Computed values

crystal & symmetry & case & theory & volume per atom [Å³/atom] & experiment \\
\hline
orthorhombic Cs2Na2HfS4 & C222, No. 21 & - & PBEsol & 33.1 & - \\
bcc Co & - & - & LDA & 10.3 & Co (Fm-3m): volume = 11.17 Å³/atom (diffraction) \\
HfNi2Si2 & I4/mmm & +1% uniaxial strain along [110] & r²SCAN & 13.4 & - \\
monoclinic CsCuAs & C2/m, No. 12 & - & r2SCAN+D3(BJ) & 30.4 & - \\